Calculated properties

| Formula | Space group | Case | Functional | Remark | Result | observed |
|---|---|---|---|---|---|---|
| ScTeH | #187 | - | MS2 | - | harmonic mean of the directional hole effective masses 0.139 m0 | - |
| half-Heusler HfPtGe | - | +3.6% uniaxial strain along [001], other dimensions held | DFT-LDA | without LO-TO splitting | top zone-centre optical mode 177 1/cm | - |
| MgCd3Hg2Te6 | P3m1 | +3.6% uniaxial strain along [1-100], other dimensions held | TPSSh | - | theoretical lowest direct bandgap 0.674 eV | - |
| KAgF2 | P63/mmc | -1.5% biaxial strain in the (11-20) plane | PET-OMat-S (machine-learned potential) | - | ΔE vs. the undeformed cell 1.356 meV/atom; half-trace of the in-plane stress tensor (compression negative) -0.832 GPa | - |
| Ag2InBS4 | #82 | - | PET-OMat-S (machine-learned potential) | - | bulk elastic modulus 66 GPa | - |
| Ag-Sn compound AgSn2 | #12 | - | GGA-PBEsol | - | electron-phonon coupling constant λ 0.861; 300 K electron mean free path 5.923 nm | - |
| GaAl6N3P4 | #160 | - | HSE06 hybrid DFT | doubtful: the gap is so narrow that the bands may be inverted | electron effective mass 0.20 m0 | - |
| indium bismuth antimonide (In4BiSb3) | #107 | - | HSE06 hybrid DFT | - | mean atomic volume 29.5 Å^3/atom | - |
| Mg2Zn3Se2Te3 | #160 | - | GGA-PBEsol | doubtful | mean clamped-ion dielectric constant 7.141; isotropic average of the lattice thermal conductivity tensor at 300 K 5.625 W/mK; 300 K lattice thermal conductivity (LTC) transverse to the c axis 6.546 W/mK; c-axis κ_lat at 300 K 3.783 W/mK; isotropic average of the lattice thermal conductivity tensor at 300 K in the absence of isotopic disorder 5.799 W/mK; orientationally averaged refractive index in the long-wavelength limit 2.672 | - |
| Br (bromine) | #166 | - | HSE06+D3 | - | theoretical lowest direct bandgap 2.183 eV | - |
| lanthanum scandium sulfide (La3ScS) | #221 | - | GGA-PBEsol | - | minimum optical phonon frequency ω_min at the Γ point (imaginary modes negative) 66.15 1/cm | - |
| Mg2SiO4 | Imma | - | MACE-MPA-0 (machine-learned potential) | - | mean atomic volume 10.0 Å^3/atom | Mg2SiO4 (Pnma): volume = 10.34 Å³/atom (diffraction) |
| Pd-Au compound Pd3Au | #139 | -2.25% biaxial strain in the (100) plane | HSE06 hybrid DFT | - | minimum optical phonon frequency ω_min at the Γ point (imaginary modes negative) 115.4 1/cm | - |
| AlSbF6 | #12 | - | r2SCAN meta-GGA | doubtful | harmonic mean of the directional hole effective masses 3.446 m0 | - |
| BN (boron nitride) | #42 | +3% shear strain between [100] and [010] | GW (G₀W₀@HSE06) | - | theoretical lowest direct bandgap 6.806 eV | BN (hexagonal layered, P63/mmc): smallest direct gap = 6.36 eV (film, 300 K, photocurrent excitation spectroscopy) |
| Sc-Sn compound Sc3Sn | #194 | - | HSE06 hybrid DFT | - | minimum optical phonon frequency ω_min at the Γ point (imaginary modes negative) 109.7 1/cm | - |
| Ga2AlN2As | #44 | - | PET-OMat-S (machine-learned potential) | without LO-TO splitting | top zone-centre optical mode 630 1/cm | - |
| B19 TiPd | Pmma | - | rMS-RPBEl | - | density of states within about 0.2 eV of the Fermi energy 1.053 states/eV per atom; Fermi-surface average of vF 3.141 10⁵ m/s | - |
| alpha-VIr | #65 | - | r²SCAN+SOC | - | mean atomic volume 13.6 Å^3/atom | volume = 13.67 Å³/atom (diffraction) |
| Al2PAs | #160 | +0.75% biaxial strain in the (0001) plane | GFN1-xTB (tight binding) | - | ΔE vs. the undeformed cell 1.081 meV/atom; half-trace of the in-plane stress tensor (compression negative) 1.056 GPa | - |
| Bi2Te2O7 | #12 | +1% uniaxial strain along [100] | HSE06 hybrid DFT | - | theoretical lowest direct bandgap 4.200 eV | - |
| ZnMoN2 | P63/mmc | - | PBEsol on HSE06 bands + SOC | - | spherically averaged electron mobility μn (300 K) 92.89 cm²/Vs; electron mobility in the ab plane at 300 K 83.51 cm²/Vs; c-axis component of the electron mobility tensor at 300 K 111.6 cm²/Vs; electron mobility μn (avg. in strained plane, T = 300 K) 83.51 cm²/Vs; electron drift mobility at 300 K, perpendicular to the strain plane 111.6 cm²/Vs; p-type carrier mobility at 300 K (orientational average) 68.52 cm²/Vs | - |
| Ca-Mg-Ga compound CaMgGa3 | #119 | - | r2SCAN meta-GGA | - | mean atomic volume 20.6 Å^3/atom | - |
| Sn2Zn3SeTe4 | #166 | - | r²SCAN+rVV10 | doubtful | density of states within about 0.2 eV of the Fermi energy 0.174 states/eV per atom | - |
| BaYCuS3 | Cmcm | - | optPBE-vdW | - | mean atomic volume 23.4 Å^3/atom | - |
| strontium yttrium oxide (Sr3Y2O6) | #139 | - | TASK | doubtful | electron effective mass 0.47 m0 | - |
| AlIn3GeO8 | Cm | - | r2SCAN meta-GGA | - | average distance from the In site to the atoms in its nearest-neighbour shell 2.099 Å | - |
| In-Au-Zn-Al compound InAu2ZnAl | #156 | - | HSE06 hybrid DFT | - | theoretical E_gap 0.00 eV | - |
| β-tin | - | -3.6% uniaxial strain along [100], other dimensions held | GFN1-xTB (tight binding) | doubtful | ΔE vs. the undeformed cell -86.66 meV/atom; uniaxial stress σ (positive in tension) 5.355 GPa | - |
| ZnGeAs2 | I-42d | on the lattice of ZnGeP2 | PBE0 | - | theoretical E_gap 2.14 eV | unstrained ZnGeAs2 (chalcopyrite, I-42d): band gap = 1.15 eV (300 K) |
| IrRhAl2 | Cmme | - | DFT-LDA | doubtful: it includes the strain energy of another functional's geometry | formation energy per atom -0.72 eV per atom | - |
| ruthenium aluminum silicide (Ru2AlSi) | #225 | +0.5% uniaxial strain along [110] | r2SCAN meta-GGA | - | crystallographic density Dx 8.432 g/cm3; average nearest-neighbour interatomic distance 2.537 Å; shortest Ru–X distance (X in the first shell) 2.536 Å; maximum first-shell Ru–neighbour separation r_max 2.550 Å; mean ε_trans -0.137 % | - |